{"compound": "La2LuAlO6", "space_group": "C2/m, #12", "method": "MACE-MPA-0+D3(BJ) (machine-learned potential)", "remark": "without LO-TO splitting", "maximum zone-center phonon frequency (no LO-TO splitting) [cm^-1]": 693}
{"compound": "WMoS4", "system": "sheet, +3.2% uniaxial strain along a shortest lattice vector", "method": "r2SCAN+rVV10", "remark": "without LO-TO splitting", "maximum zone-center phonon frequency (no LO-TO splitting) [cm^-1]": 455}
{"compound": "Li7VO6", "space_group": "R3, #146", "method": "PET-OMat-S (machine-learned potential)", "remark": "without LO-TO splitting", "maximum zone-center phonon frequency (no LO-TO splitting) [cm^-1]": 684}
{"compound": "VFePt3Ni3", "space_group": "P-4m2", "method": "PET-OMat-S (machine-learned potential)", "remark": "without LO-TO splitting", "maximum zone-center phonon frequency (no LO-TO splitting) [cm^-1]": 240}
{"compound": "hcp Ni", "space_group": "P63/mmc", "system": "+3% biaxial strain in the (0001) plane", "method": "revPBE", "remark": "without LO-TO splitting", "maximum zone-center phonon frequency (no LO-TO splitting) [cm^-1]": 308}
{"compound": "heazlewoodite (Ni3S2)", "system": "under biaxial strain of +3% in the (0001) plane, other dimensions fixed", "method": "GGA-PBE", "remark": "without LO-TO splitting", "maximum zone-center phonon frequency (no LO-TO splitting) [cm^-1]": 301, "expt.": "unstrained Ni3S2 (R32): highest zone-centre phonon = 351 cm⁻¹ (Raman)"}
{"compound": "MnPtGa", "space_group": "F-43m, #216", "method": "GGA-PBEsol", "remark": "not the ground state; without LO-TO splitting", "maximum zone-center phonon frequency (no LO-TO splitting) [cm^-1]": 197}
{"compound": "HfWCSn", "space_group": "R3m, #160", "method": "MACE-MPA-0 (machine-learned potential)", "remark": "without LO-TO splitting", "maximum zone-center phonon frequency (no LO-TO splitting) [cm^-1]": 410}
{"compound": "ZrNb5CN5", "space_group": "P4mm, #99", "method": "MACE-MPA-0 (machine-learned potential)", "remark": "without LO-TO splitting", "maximum zone-center phonon frequency (no LO-TO splitting) [cm^-1]": 615}
{"compound": "ordered FeSn0.5Si0.5", "space_group": "P-6m2, #187", "method": "MACE-MPA-0 (machine-learned potential)", "remark": "without LO-TO splitting", "maximum zone-center phonon frequency (no LO-TO splitting) [cm^-1]": 347}
{"compound": "L12 LaSn3", "space_group": "Pm-3m", "method": "PET-MAD-S 1.6 (machine-learned potential)", "remark": "without LO-TO splitting", "maximum zone-center phonon frequency (no LO-TO splitting) [cm^-1]": 127}
{"compound": "rock-salt ScS", "space_group": "Fm-3m", "method": "LDA", "remark": "without LO-TO splitting", "maximum zone-center phonon frequency (no LO-TO splitting) [cm^-1]": 342}
{"compound": "Cu2FeSSe2", "space_group": "P3m1, #156", "method": "PET-OMat-S (machine-learned potential)", "remark": "without LO-TO splitting", "maximum zone-center phonon frequency (no LO-TO splitting) [cm^-1]": 297}
{"compound": "Be3In", "space_group": "P-6m2", "method": "PET-OMAD-S (machine-learned potential)", "remark": "without LO-TO splitting", "maximum zone-center phonon frequency (no LO-TO splitting) [cm^-1]": 591}
{"compound": "Pd3Cd4", "space_group": "C2/m, #12", "method": "PET-OMat-S (machine-learned potential)", "remark": "without LO-TO splitting", "maximum zone-center phonon frequency (no LO-TO splitting) [cm^-1]": 183}
{"compound": "Ge2P2Te", "system": "sheet", "method": "GGA-PBEsol", "remark": "without LO-TO splitting", "maximum zone-center phonon frequency (no LO-TO splitting) [cm^-1]": 372}